DFT results

Crystal, Space group, Case, Method, Remark, Result, measured
FeGaMnV, F-43m, +2.4% axial strain in the [111] direction, PET-OMat-S (machine-learned potential), -, volume 12.1 Å³/atom, -
Nb5Mo4Co, P4/mmm, -, SevenNet-l3i5 (machine-learned potential), without LO-TO splitting, highest zone-center phonon frequency 200 cm-1, -
Ag2LiSbTe4, I-42m, -, HSEsol, -, calculated smallest direct gap 0.735 eV, -
CoFe, C2/m, biaxially strained by -1.5% in the (001) plane, PET-OMat-S (machine-learned potential), -, volume 9.9 Å³/atom, unstrained CoFe (Pm-3m): volume 11.66 Å³/atom (diffraction)
RbAgF6, R-3, -, r²SCAN0, -, calculated band gap 4.79 eV, -
wolframite InO4Ta, P2/c, -1% axial strain in the [100] direction, PBEsol, -, "hole mass (harmonic mean over directions) 2.019 m_e; energy relative to the unstrained cell 0.558 meV/atom; uniaxial stress, positive in tension -1.339 GPa", -
Au2La3, I4/mmm, -, HSE06, -, volume 29.3 Å³/atom, -
Ti2CoVSi2, R3m, -, MN15-L, -, density of states within about 0.2 eV of the Fermi level 0.220 states/eV per atom; spin polarisation near the Fermi level -37.92 %; largest spin moment on one atom 2.047 μB, -
AsNiPt5, P4/mmm, -, r²SCAN+rVV10, -, net magnetic moment 0.00 μB/atom, -
STe3VW, P3m1, -, vdW-DF-cx, -, net magnetic moment 0.13 μB/atom, -
H16Na2O12S, P-1, biaxially strained by +2.25% in the (001) plane, LDA, -, mean electron effective mass 0.52 m_e, -
BeHgP, P6_3/mmc, lattice fixed to that of NaBeP, PBEsol, -, density of states within about 0.2 eV of the Fermi level 0.283 states/eV per atom, -
Hf4Ta4Ti7Mn, P-43m, -, SevenNet-l3i5 (machine-learned potential), -, volume 18.3 Å³/atom, -
Au5Pt, P2/m, -, PBEsol, -, formation energy 0.02 eV/atom, -
CSi, P-4m2, biaxially strained by +1% in the (001) plane, r2SCAN, -, lattice constant a 2.955 Å; lattice constant c 9.815 Å; density 3.107 g/cm³; mean distance to the nearest neighbour 1.808 Å; shortest distance from C to its first shell of neighbours 1.720 Å; longest distance from C to its first shell of neighbours 1.865 Å, "unstrained CSi (4H, P63mc): density 3.208 g/cm³ (288 K)"
C26H18N4Ni, Cmc2_1, external pressure of 3 GPa, rVV10, -, volume 8.1 Å³/atom, "C26H18N4Ni (Cmc21) at ambient pressure: volume 9.38 Å³/atom (150 K, diffraction)"